Simulation summary

| compound | space group | system | measured | functional | remark | result |
|---|---|---|---|---|---|---|
| rock salt SSn | Fm-3m | - | volume = 24.39 Å³/atom (diffraction) | SevenNet-0 (machine-learned potential) | - | average volume per atom 25 A^3/atom |
| Mo2SSeTe2 | Cm | neutral Te vacancy (site 4 of 4), 24-atom cell, from the pure elements | - | r²SCAN | doubtful: it includes the strain energy of another functional's geometry | defect formation energy 2.8 eV |